DFT results

KCu3Se2 (P-3m1) by r2SCAN+rVV10 => formation energy -0.46 eV/atom
SnI₂Cl₄ (C222, No. 21) by DFT (PBE) => formation energy -0.69 eV/atom
AgBe₂AlS₄ (R3m, No. 160) by DFT (r2SCAN) => formation energy -1.00 eV/atom
BiMnTe₂I (P3m1, No. 156) by r2SCAN+rVV10 => formation energy -0.47 eV/atom
CaMgPb (P4/nmm, No. 129) by DFT (PBE) => formation energy -0.43 eV/atom
LiLaBiSb (P4/nmm, No. 129) by r2SCAN+rVV10 => formation energy -1.01 eV/atom
LiMg4Au5Ge5 (I-4) by DFT (r2SCAN) => formation energy -0.34 eV/atom
Ca₃TeBr₄ (P-3m1, No. 164) by r2SCAN+D3 => formation energy -2.22 eV/atom
B2 YbTl by DFT (r2SCAN) => formation energy -0.54 eV/atom
Li₃MgPb₄ (Im-3m, No. 229) by DFT (r2SCAN) => formation energy -0.26 eV/atom
Na₄Ti₃OsO₁₂ (P2₁/c, No. 14) by DFT (r2SCAN) => formation energy -2.34 eV/atom
Li2IrN (P4/mmm) by DFT (r2SCAN) => formation energy -0.32 eV/atom
AuCu3-type YSn3 (Pm-3m) by DFT (r2SCAN) => formation energy -0.40 eV/atom [experimental value: formation enthalpy -209.2 kJ/mol (calorimetry)]
Li₂Ti₂CO₂ (R-3m, No. 166) by r2SCAN+rVV10 => formation energy -2.00 eV/atom
CaSnGe₄Te₆ (Cm, No. 8) by rev-vdW-DF2 => formation energy -0.36 eV/atom
cubic K₃Bi by DFT (r2SCAN) => formation energy -0.50 eV/atom [experimental value: K3Bi (P63/mmc): formation enthalpy -226.5 kJ/mol]
RbSrI₃ (Pnma, No. 62) by DFT (r2SCAN) => formation energy -1.88 eV/atom
LaZn₂As₂ (P-3m1, No. 164) by DFT (r2SCAN) => formation energy -0.81 eV/atom
ZnGa₂AsP₂H₃Se (P2₁, No. 4) by hybrid DFT (HSE06) => formation energy -0.33 eV/atom
RbAs (P2₁2₁2₁, No. 19) by DFT (r2SCAN) => formation energy -0.57 eV/atom
Pb₂(BO₃)F (P321, No. 150) by r2SCAN+rVV10 => formation energy -2.03 eV/atom
RbNaTa₂O₆ (Pmm2, No. 25) by DFT (r2SCAN) => formation energy -2.85 eV/atom
Tc₂SeS₃ (Imm2, No. 44) by DFT (r2SCAN) => formation energy -0.68 eV/atom
Sc₃TaC₂ (R-3m, No. 166) by DFT (r2SCAN) => formation energy -0.56 eV/atom